DFT results

With r²SCAN, we obtain for triclinic CaCoCrWSe6 (space group P-1) an average volume per atom of 22.6 Å^3/atom.
Calculations on orthorhombic MgRu2Se5 (space group Pca21) with r2SCAN+rVV10 yield an average volume per atom of 18.9 Å^3/atom.
With r²SCAN, we obtain for hexagonal MoCr3H4 (space group P63/mmc) an average volume per atom of 8.0 Å^3/atom.
With r²SCAN, we obtain for monoclinic CuHfO3 (space group Pc) an average volume per atom of 10.9 Å^3/atom.
Calculations on monoclinic NbMnAuSnSi (space group P21/m) with r²SCAN yield an average volume per atom of 17.4 Å^3/atom.
Calculations on orthorhombic Mn3Se2S (space group Cmcm) with r2SCAN+rVV10 yield an average volume per atom of 18.6 Å^3/atom.
Calculations on trigonal Cu3ZnTe4 (space group P3m1) with r2SCAN+rVV10 yield an average volume per atom of 25.3 Å^3/atom.
With r2SCAN+rVV10, we obtain for Rb2PbSn (space group C2/c) an average volume per atom of 43.0 Å^3/atom.
Experiment gives NaSbF6 (Fm-3m) a volume of 17.13 Å³/atom (diffraction). Calculations on monoclinic NaSbF6 (space group P21/c) with r²SCAN yield an average volume per atom of 16.0 Å^3/atom.
Calculations on monoclinic AgGeSiTe4 (space group P2/c) with r2SCAN+rVV10 yield an average volume per atom of 31.5 Å^3/atom.
With r2SCAN+rVV10, we obtain for ZrO(NO3)2 (space group P21) an average volume per atom of 13.7 Å^3/atom.
Calculations on monoclinic SnRuTeO7 (space group P21/c) with r2SCAN+rVV10 yield an average volume per atom of 11.2 Å^3/atom.
In experiments on FeS2 (Pa-3), the volume is 13.24 Å³/atom (diffraction). With r²SCAN, we obtain for pyrite FeS2 (space group Pa-3) an average volume per atom of 13.1 Å^3/atom.
With r²SCAN, we obtain for tetragonal Ba3Sr4Hf6V2Sb2O17 (space group I4/mmm) an average volume per atom of 15.7 Å^3/atom.
With r2SCAN+rVV10, we obtain for orthorhombic NbNF2 (space group Pbca) an average volume per atom of 13.2 Å^3/atom.
With r²SCAN, we obtain for monoclinic BaRh2Ge2As4 (space group P21/c) an average volume per atom of 20.9 Å^3/atom.
With r2SCAN+rVV10, we obtain for monoclinic GeSb2Se5 (space group P21/c) an average volume per atom of 28.3 Å^3/atom.
Experimentally, PbB4O7 (Pmn21) has a volume of 8.58 Å³/atom (293 K, diffraction). With r2SCANh, we obtain for orthorhombic PbB4O7 (space group Pmn21) an average volume per atom of 8.5 Å^3/atom.
With r²SCAN, we obtain for YMn2GaZr2N6 (space group Cm) an average volume per atom of 12.8 Å^3/atom.
With r2SCAN+rVV10, we obtain for orthorhombic CuCdSi3As5 (space group Pna21) an average volume per atom of 21.6 Å^3/atom.
Calculations on monoclinic TiW2O6 (space group P21/c) with r2SCAN+U yield an average volume per atom of 11.3 Å^3/atom.
With r²SCAN, we obtain for rhombohedral ordered Sn0.5Ge0.25Si0.25 (space group R3m) an average volume per atom of 27.9 Å^3/atom.
Calculations on NaGaTe2 (space group I-42d) with HSE yield an average volume per atom of 34.2 Å^3/atom.
Calculations on NiAuB (space group P-3m1) with r²SCAN yield an average volume per atom of 11.6 Å^3/atom.
Calculations on BiVO3 (space group P21/c) with r2SCAN+U yield an average volume per atom of 12.0 Å^3/atom.
With optB86b-vdW, we obtain for monoclinic As2TeS2 (space group Cc) an average volume per atom of 27.6 Å^3/atom.
With vdW-DF3-opt2, we obtain for monoclinic BiB4N4 (space group P21/c) an average volume per atom of 12.1 Å^3/atom.
With r²SCAN, we obtain for trigonal NiAl2ZrN4 (space group P3m1) an average volume per atom of 11.1 Å^3/atom.
Measurements on Sn (I41/amd) find a volume of 27.06 Å³/atom (298 K, diffraction). With r2SCAN+rVV10, we obtain for bcc Sn (space group Im-3m) (no spin) an average volume per atom of 26.4 Å^3/atom.
With r2SCAN+rVV10, we obtain for LaVS4 (space group P4/nbm) an average volume per atom of 23.4 Å^3/atom.
Calculations on tetragonal ZnTa2N4 (space group P4122) with r²SCAN yield an average volume per atom of 11.9 Å^3/atom.
Calculations on monoclinic AgCuRhTiO4 (space group C2/m) with r2SCAN+U yield an average volume per atom of 11.5 Å^3/atom.